Simulation summary

Q: What does PET-OMat-S (machine-learned potential) give for the point defect Rb<sub>Ba</sub> in BaHOI (Pnma, orthorhombic) (1/8 substitution) (remark: doubtful: the cell isn't fully relaxed)?
A: The substitution energy is 2.75 eV.

Task: estimate the r2SCAN+rVV10 result for a neutral Pd vacancy in CoPd2Ni9 (P4/mmm) (48-atom cell, from the pure elements) (remark: doubtful: it includes the strain energy of another functional's geometry).
Answer: ΔE<sub>f</sub> 1.93 eV

Task: estimate the HSE06 result for the point defect V<sub>N</sub> (q = 0) (site 3 of 4) in B<sub>3</sub>N<sub>2</sub>As (P3m1, trigonal) (48 atoms per supercell, pure elements as reference) (remark: doubtful: it includes the strain energy of another functional's geometry).
Answer: ΔE<sub>f</sub> 5.62 eV

Q: What does GGA-PBEsol give for a (11-20) slab of InZnRhSr (R3m, rhombohedral) (6.6 Å thick)?
A: The γ<sub>surf</sub> is 0.93 J/m2.

Task: estimate the GGA-PBEsol result for a (001) slab of Pt<sub>2</sub>Ta (I4/mmm, tetragonal) (16.8 Å thick).
Answer: γ<sub>surf</sub> 2.55 J/m2

Q: What does MS2 give for the point defect Zn<sub>Ge</sub> in Al<sub>3</sub>PdZr<sub>3</sub>Ge<sub>2</sub> (P31m, trigonal) (1/6 substitution)?
A: The density of states N(E) averaged over approximately E<sub>F</sub> ± 0.4 eV is 0.627 states/eV per atom.

Q: What does HSE06 give for the point defect V<sub>Ag</sub> (q = 0) (site 4 of 7) in SnGaAg<sub>14</sub> (Amm2, orthorhombic) (32 atoms per supercell, pure elements as reference) (remark: doubtful: it includes the strain energy of another functional's geometry)?
A: The ΔE<sub>f</sub> is 0.75 eV.

Q: What does PET-OMat-S (machine-learned potential) give for MnBiS2 (C2/m)?
A: The G<sub>VRH</sub> is 17.71 GPa, the modulus of elasticity (Hill average) is 48.85 GPa, the Poisson's ratio from the Hill-averaged bulk and shear moduli is 0.379, the polycrystalline longitudinal sound velocity is 3.742 km s⁻¹, the isotropic aggregate V<sub>S</sub> is 1.650 km s⁻¹ and the θ<sub>D</sub>^el is 201.2 K.

Q: What does MACE-MPA-0 (machine-learned potential) give for the point defect N<sub>i</sub> (q = 0) in Ga<sub>2</sub>FeZr<sub>6</sub> (P-62m, hexagonal) (27 atoms per supercell, pure elements as reference)?
A: The ΔE<sub>f</sub> is -2.89 eV.

Experiment gives Sc2Te3 (Fddd) a volume of 29.41 Å³/atom (298 K, diffraction).
Task: estimate the SevenNet-l3i5 (machine-learned potential) result for Sc<sub>2</sub>Te<sub>3</sub> (P2<sub>1</sub>/m, monoclinic).
Answer: volume per atom 30.5 A^3/atom

Task: estimate the r2SCAN+SOC result for the point defect Au<sub>Mo</sub> (6-fold site) in Mo<sub>5</sub>Si<sub>3</sub> (C2/c, monoclinic) (1/20 substitution).
Answer: density of states N(E) averaged over approximately E<sub>F</sub> ± 0.4 eV 0.624 states/eV per atom

Task: estimate the PET-OMat-S (machine-learned potential) result for Co<sub>3</sub>Ba<sub>2</sub>O<sub>5</sub> (Immm, orthorhombic).
Answer: G<sub>VRH</sub> 44.35 GPa, modulus of elasticity (Hill average) 112.8 GPa, ω<sub>max</sub>(Γ) of the simulation cell 541.9 cm⁻¹, Poisson's ratio from the Hill-averaged bulk and shear moduli 0.272, polycrystalline longitudinal sound velocity 4.833 km s⁻¹ and isotropic aggregate V<sub>S</sub> 2.706 km s⁻¹

Q: What does rev-vdW-DF2 give for the point defect Li<sub>Mg</sub> in In<sub>3</sub>Hf<sub>2</sub>Mg (Cmmm, orthorhombic) (1/6 substitution) (remark: doubtful: it includes the strain energy of another functional's geometry)?
A: The substitution energy is -0.21 eV.

Task: estimate the r²SCAN result for the (11-20) surface of MgLaPd4In2 (R-3m) (9.1 Å film).
Answer: density of states N(E) averaged over approximately E<sub>F</sub> ± 0.2 eV 0.510 states/eV per atom

Q: What does GGA-PBEsol give for Ni substituting for Pt in MnFe5PtPd (Amm2) (1 in 4)?
A: The length of lattice vector a is 3.038 Å, the b-axis lattice constant is 8.140 Å, the unit-cell edge length c is 8.055 Å, the mean dopant–neighbour distance over the 14 closest atoms is 2.662 Å and the ΔV<sub>atom</sub>/V<sub>atom</sub> is -1.412 %.

Task: estimate the HSEsol result for a (100) slab of Al<sub>2</sub>Pd<sub>5</sub>La (I4/mmm, tetragonal) (10.4 Å thick).
Answer: work function φ 4.15 eV

Q: What does HSE06 give for Ga<sub>2</sub>CuAgSe<sub>4</sub> (Amm2, orthorhombic)?
A: The calculated E<sub>g</sub> is 0.87 eV.

Q: What does DD-r2SCANH give for the point defect V<sub>Cs</sub> (q = 0) (8-fold site) in CuCs<sub>3</sub>F<sub>6</sub> (P-1, triclinic) (30-atom supercell)?
A: The calculated largest gap near E<sub>F</sub> is 2.838 eV, the calculated energy gap between occupied and unoccupied states is 1.974 eV, the total spin moment per cell is 5 μ_B and the largest on-site spin moment is 1.440 μ_B.

Task: estimate the LDA result for a (110) slab of CuAsTe<sub>3</sub> (Cmc2<sub>1</sub>, orthorhombic) (12.4 Å thick) (remark: doubtful: it includes the strain energy of another functional's geometry).
Answer: γ<sub>surf</sub> 0.31 J/m2

Task: estimate the r2SCAN+rVV10 result for the point defect Co<sub>Cr</sub> in elpasolite CrNaK<sub>2</sub>F<sub>6</sub> (1/4 substitution) (remark: doubtful: the moment doesn't fit the electron count, so bands are partly filled on this k-mesh).
Answer: total spin moment per cell 12.87 μ_B and largest on-site spin moment 3.168 μ_B

Q: What does HSE06 give for the point defect V<sub>Te</sub> (q = 0) in TaAg<sub>3</sub>Se<sub>2</sub>Te<sub>2</sub> (Cmm2, orthorhombic) (32-atom supercell)?
A: The calculated largest gap near E<sub>F</sub> is 2.030 eV and the calculated energy gap between occupied and unoccupied states is 2.030 eV.

Q: What does GGA-PBEsol give for AgLi<sub>2</sub>FrS<sub>2</sub> (C2/m, monoclinic)?
A: The volume per atom is 31.5 A^3/atom.

Q: What does mBEEF give for the point defect V<sub>La</sub> (q = 0) (14-fold site) in SnAg<sub>2</sub>La<sub>5</sub> (I4/mcm, tetragonal) (32 atoms per supercell, pure elements as reference) (remark: doubtful: it includes the strain energy of another functional's geometry)?
A: The ΔE<sub>f</sub> is 1.32 eV.

Task: estimate the HSE06 result for the point defect Au<sub>Pd</sub> in Pd<sub>2</sub>Pt<sub>9</sub>Sb (P4/mmm, tetragonal) (1/8 substitution).
Answer: density of states N(E) averaged over approximately E<sub>F</sub> ± 0.4 eV 0.810 states/eV per atom